Simulation summary

1. tetragonal platinum(II) sulfide, -0.75% (001) biaxial strain: DFT-PBE V/N 18.9 Å³ per atom [observed: unstrained PtS (P42/mmc): volume 18.36 Å³/atom (diffraction)]
2. Bi2Sb2SeTe5 [Cm]: PBE+D3(BJ) calculated E_gap 0.00 eV
3. NiAs2O6 [P-31m]: r2SCAN+rVV10 V/N 9.6 Å³ per atom
4. Y2Sc2AlN5 [Cm]: PET-MAD-S 1.6+D3(BJ) (machine-learned potential) V/N 12.2 Å³ per atom
5. SnReS4 [P-6m2], -3% uniaxial strain along [1-100]: PBE+D3(BJ) V/N 19.4 Å³ per atom
6. Cu5Ta3 [P-6m2]: DFT-PBE volumetric mass density 11.88 g/cm3, mean nearest-neighbour distance 2.491 angstrom, cell length a 4.238 angstrom, lattice constant c 7.733 angstrom, average first-shell bond length around the Ta site 2.719 angstrom
7. RuIr3O8 [R-3]: DFT-PBE (remark: doubtful) mean density of states in a window of roughly ±0.4 eV centred on E_F 0.606 states/eV per atom
8. antifluorite potassium oxide [Fm-3m]: DFT-PBE Poisson's ratio ν_H in the Hill approximation 0.303, polycrystalline longitudinal sound velocity 4.810 km/s, polycrystalline shear wave velocity 2.558 km/s, Debye characteristic temperature from elastic data 302.5 K